DFT results

| crystal | space group | system | measured | method | remark | highest zone-center phonon [cm-1] |
|---|---|---|---|---|---|---|
| CaLaZnCu | P3m1 | - | - | DFT-HSE06 | without LO-TO splitting | 290 |
| Sc<sub>3</sub>RuAg<sub>2</sub> | P4/mmm | +2% uniaxial strain along [001], other dimensions held | - | HSEsol | without LO-TO splitting | 305 |
| Ti<sub>2</sub>CuSn | P4/mmm | - | - | PET-OMat-S (machine-learned potential) | without LO-TO splitting | 286 |
| hexagonal MnCoGe | P6<sub>3</sub>/mmc | - | - | DFT-PBEsol | without LO-TO splitting | 301 |
| chalcopyrite CuInTe<sub>2</sub> | - | -3% uniaxial strain along [100] | - | DFT-r2SCAN | without LO-TO splitting | 173 |
| RbScO<sub>2</sub> | P4/nmm | - | - | PET-OMAD-S (machine-learned potential) | without LO-TO splitting | 762 |
| rock-salt NaBr | Fm-3m | - | NaBr (Fm-3m): highest zone-centre phonon 135 cm⁻¹ (film, far-infrared transmission) | DFT-r2SCAN | without LO-TO splitting | 139 |
| InGa<sub>2</sub>Al<sub>3</sub>As<sub>4</sub>Sb<sub>2</sub> | Cm | -1.5% uniaxial strain along [100] | - | DFT-PBEsol | without LO-TO splitting | 356 |
| SrCuIn<sub>2</sub>Ge | I4mm | on the lattice of SrAuIn2Ge | - | DFT-PBEsol | without LO-TO splitting | 188 |
| NbMo<sub>2</sub> | Cmcm | at 6 GPa | - | DFT-HSE06 | without LO-TO splitting | 282 |
| TiHfCu<sub>2</sub>Ge<sub>4</sub> | P4mm | - | - | PET-OMat-S (machine-learned potential) | without LO-TO splitting | 239 |
| Na2ScCl5 | P4/mmm | - | - | DFT-r2SCAN | without LO-TO splitting | 384 |
| CoNiGa<sub>2</sub> | P4/mmm | - | - | DFT-PBEsol | without LO-TO splitting | 267 |
| Pt<sub>2</sub>Ge<sub>2</sub>TeS | P2<sub>1</sub> | at 10 GPa | - | DFT-PBEsol | without LO-TO splitting | 325 |
| Cd<sub>5</sub>HgS<sub>4</sub>Te<sub>2</sub> | P1 | - | - | DFT-PBEsol | without LO-TO splitting | 280 |
| HfFeCoGa | F-43m | - | - | PET-OMat-S (machine-learned potential) | without LO-TO splitting | 237 |